Simulation summary

FeInHf2O6 (space group Ibca) by r2SCAN+U => volumetric mass density 7.93 g/cm^3, formation energy ΔE$_{cp}$ relative to the most competing phases 223 meV atom⁻¹, total density of states (TDOS) at E$_{F}$ 0.07 per eV per atom
Al1 O4 Ta1 (space group I4$_{1}$/a, tetragonal) by PBEsol => volume per atom 9.6 Å³/atom [measured: Al1 O4 Ta1 (C2/m): volume 11.73 Å³/atom (diffraction)]
Al2 O5 Ta1 (space group P2$_{1}$/c, monoclinic) by r2SCAN => formation energy from the elements -3.11 eV per atom
Al1 Fe2 Os1 (space group Pmmm, orthorhombic) by r2SCAN => formation energy from the elements -0.18 eV per atom
Cu1 Ru1 (space group C2/m, monoclinic) by r2SCAN => formation energy from the elements 0.03 eV per atom
Ba2CuTaTe5 (space group Pm) by r2SCAN => total magnetic moment per atom 0.00 μB/atom
In4Ga3P3Se6 (space group F222), (110) surface by r2SCAN+rVV10 => surface energy per unit area 0.59 J/m²
Ge2 Mo1 O7 (space group P2$_{1}$, monoclinic) by r2SCAN+rVV10 => formation energy from the elements -1.93 eV per atom
O4 Rh1 Ta1 (space group I4$_{1}$md, tetragonal) by r2SCAN => total magnetic moment per atom 0.00 μB/atom
Ag2 As1 Cu1 S4 (space group I$\bar{4}$2m, tetragonal), (110) face by r2SCAN+rVV10 (remark: may be polar) => surface energy per unit area 0.46 J/m²
Ba2 Cu2 O10 Pt1 Sr1 Y2 (space group C2/m, monoclinic) by r2SCAN+U => volume per atom 14.0 Å³/atom
Ag2 Cu1 Hf1 (space group Pmmn, orthorhombic) by r2SCAN => volumetric mass density 11.41 g/cm^3, formation energy ΔE$_{cp}$ relative to the most competing phases 122 meV atom⁻¹, crystal binding energy relative to isolated atoms 3.97 eV per atom, total density of states (TDOS) at E$_{F}$ 0.48 per eV per atom
Hf1 Ni3 O5 (space group P2$_{1}$/c, monoclinic) by r2SCAN+U => largest atomic magnetic moment 1.67 Bohr magnetons, saturation magnetic polarisation J$_{s}$ 0.00 T, magnetic energy difference ΔE = E$_{other}$ − E$_{FM}$ (lowest-energy other order) -90 meV per magnetic atom
MnFe6In3GaTiO18 (space group P312) by r2SCAN+U => largest atomic magnetic moment 4.33 Bohr magnetons, saturation magnetic polarisation J$_{s}$ 0.17 T, magnetic energy difference ΔE = E$_{other}$ − E$_{FM}$ (lowest-energy other order) -196 meV per magnetic atom
Hf1 Sn1 Te3 (space group Pnma, orthorhombic) by r2SCAN => volume per atom 34.5 Å³/atom
Au1 Ba1 Ga1 Se3 (space group Fdd2, orthorhombic) by r2SCAN+rVV10 => volume per atom 27.9 Å³/atom
As1 O6 Sc3 (space group R$\bar{3}$, rhombohedral) by r2SCAN+rVV10 => volume per atom 13.1 Å³/atom
Al3 Cu1 O6 (space group P$\bar{1}$, triclinic) by r2SCAN => calculated energy gap 0.78 eV
Al2MoSe4 (space group C2/c) by r2SCAN+rVV10 => formation energy from the elements -0.74 eV per atom
B1 Mn4 Ni2 Pt2 (space group P4/mmm, tetragonal) by r2SCAN => volume per atom 12.9 Å³/atom
cubic CoSe$_{2}$ (space group Pa$\bar{3}$, cubic) by revTPSS => volumetric mass density 7.44 g/cm^3, total density of states (TDOS) at E$_{F}$ 0.30 per eV per atom [measured: density 7.09 g/cm³ (trogtalite, pyrite type, cubic)]
CrTa17N9 (space group Cm), (31-1) surface by r2SCAN => surface energy per unit area 2.88 J/m²
As2 Ca1 Cu2 Mg1 (space group P$\bar{3}$m1, trigonal) by r2SCAN => formation energy from the elements -0.68 eV per atom
Be3 Cr3 Pt3 Ru4 V1 (space group P4mm, tetragonal), (001) face by r2SCAN => surface energy per unit area 2.27 J/m²
Mn1 N4 Pr1 Zn3 (space group I4/m, tetragonal) by r2SCAN (remark: 4f moments left out) => total magnetic moment per atom 0.44 μB/atom
Fe1 Ge3 Mn3 (space group P$\bar{6}$c2, hexagonal) by r2SCAN => largest atomic magnetic moment 3.43 Bohr magnetons, saturation magnetic polarisation J$_{s}$ 0.00 T, absolute spin polarisation at the Fermi level 0.00 %, magnetic energy difference ΔE = E$_{other}$ − E$_{FM}$ (lowest-energy other order) -10 meV per magnetic atom
Nb2MoZn6 (space group P-3m1) by r2SCAN => formation energy ΔE$_{cp}$ relative to the most competing phases 10 meV atom⁻¹, crystal binding energy relative to isolated atoms 3.21 eV per atom
Co1 Ni1 Pd6 Si4 (space group P$\bar{6}$2m, hexagonal) by r2SCAN => bulk elastic modulus 182 GPa
Co1 Te5 Ti2 (space group P$\bar{3}$1m, trigonal) by r2SCAN+rVV10 => volumetric mass density 6.75 g/cm^3, formation energy ΔE$_{cp}$ relative to the most competing phases 35 meV atom⁻¹, crystal binding energy relative to isolated atoms 4.04 eV per atom, total density of states (TDOS) at E$_{F}$ 0.47 per eV per atom
Al1 Te1 (space group R3m, rhombohedral), (11$\bar{2}$0) face by r2SCAN => surface energy per unit area 0.57 J/m²
Ru2 Si1 Sr1 (space group Pmma, orthorhombic) by r2SCAN => volumetric mass density 6.51 g/cm^3, formation energy ΔE$_{cp}$ relative to the most competing phases 366 meV atom⁻¹, crystal binding energy relative to isolated atoms 4.89 eV per atom, total density of states (TDOS) at E$_{F}$ 0.76 per eV per atom
F2 Na1 O2 Ru1 (space group P$\bar{4}$2$_{1}$c, tetragonal) by r2SCAN => volume per atom 12.1 Å³/atom